r²SCAN gives Y2ReC2 (Pnma) a volume of 16.6 Å³/atom.

r²SCANh gives Lu2MgTaO5N (P21) a volume of 11.5 Å³/atom.

r²SCAN predicts that NbMn2C2 (R-3m) has a volume of 10.9 Å³/atom.

r²SCAN predicts that CsClO4 (P4/ncc) has a volume of 18.4 Å³/atom. Experimentally, CsClO4 (F-43m) has a volume of 21.01 Å³/atom (diffraction).

r²SCAN predicts that ZrNiAg2 (P21/m) has a volume of 17.1 Å³/atom.

r²SCAN predicts that Rb7Si2O7(NO3) (R3) has a volume of 21.2 Å³/atom.

r²SCAN+rVV10 predicts that Au5SbS4 (R3) has a volume of 26.4 Å³/atom.

r²SCAN+rVV10 gives Zn2SnSb2Te (P3m1) a volume of 30.1 Å³/atom.